Q: What does DFT (PBE) give for zinc-blende ZnS (-1.2% biaxial strain parallel to (001))?
A: The cell volume per atom is 20.0 Å³/atom.
As measured, unstrained ZnS (F-43m) has a volume of 19.09 Å³/atom (diffraction).